First-principles data

[r²SCAN] Ca2BN2(N3) [C2/m, no. 12]: V/N = 15.3 Å³/atom
[GGA-PBE] CaCo2Sb2 [P4/nmm, no. 129]: V/N = 19.6 Å³/atom
[r²SCAN] BaLaNiO4 [P4/mmm, no. 123]: V/N = 14.0 Å³/atom
[r²SCAN] Cu3Co2ScO8 [R-3m, no. 166]: V/N = 10.4 Å³/atom
[r²SCAN] PrCrGe3 [P63/mmc, no. 194]: V/N = 19.5 Å³/atom [measured: volume 18.63 Å³/atom (295 K, diffraction)]
[r²SCAN] ZrTc2Si [Cmcm, no. 63]: V/N = 15.6 Å³/atom
[HSEsol] Li3LuO3 [C2/c, no. 15]: V/N = 9.8 Å³/atom
[r²SCAN] Li4FePd5 [P4/mmm, no. 123]: V/N = 13.2 Å³/atom